1. orthorhombic InAlPSb (space group No. 25): PBEsol volume 27.0 Å³/atom
2. hexagonal TiN (space group No. 194): PBEsol volume 9.6 Å³/atom; vs observed: TiN (Fm-3m): volume 9.49 Å³/atom (diffraction)
3. trigonal Al<sub>3</sub>PAs<sub>2</sub> (space group No. 156), 4 GPa: SevenNet-l3i5 (machine-learned potential) volume 21.4 Å³/atom
4. NaLaZr2O6 (space group Pmma), Pmma order with 33% unlike pairs: PBEsol volume 13.3 Å³/atom
5. rhombohedral Mg<sub>2</sub>Zn<sub>3</sub>O<sub>5</sub> (space group No. 160), 6 GPa: PBE volume 11.8 Å³/atom
6. tetragonal AuInO<sub>2</sub> (space group No. 99): PBE+D3(BJ) volume 15.0 Å³/atom
7. ScCrWO6 (space group P321): PBE+U volume 11.5 Å³/atom
8. trigonal Ge<sub>2</sub>Ti<sub>2</sub>Te<sub>5</sub> (space group No. 164), +1% uniaxial deformation along [11-20]: rev-vdW-DF2 volume 25.9 Å³/atom
9. orthorhombic CaZrSn<sub>2</sub>Si<sub>2</sub> (space group No. 44): PET-MAD-S 1.6 (machine-learned potential) (remark: doubtful: it relaxed to a cell whose proportions differ from the given one's by over 8%) volume 23.3 Å³/atom
10. LaAgPb5 (space group P4/mmm), +0.75% biaxial strain in the (001) plane: PBE volume 31.1 Å³/atom
11. beta-tridymite SiO<sub>2</sub> (space group No. 194): LDA volume 16.9 Å³/atom; vs observed: volume 15.23 Å³/atom (diffraction)
12. cubic Li<sub>3</sub>Ag (space group No. 225): PBEsol volume 16.1 Å³/atom
13. ZnGa2Se2Te2 (space group C2): SevenNet-l3i5 (machine-learned potential) volume 28.7 Å³/atom
14. monoclinic PdNi<sub>3</sub>Si<sub>4</sub> (space group No. 6): PET-OMat-S (machine-learned potential) volume 12.9 Å³/atom
15. trigonal TaTi<sub>3</sub>Se<sub>8</sub> (space group No. 164): GFN1-xTB (tight binding) (remark: doubtful: it relaxed to a cell whose proportions differ from the given one's by over 8%) volume 19.0 Å³/atom
16. GeO (space group Cmce): r2SCAN+rVV10 volume 14.6 Å³/atom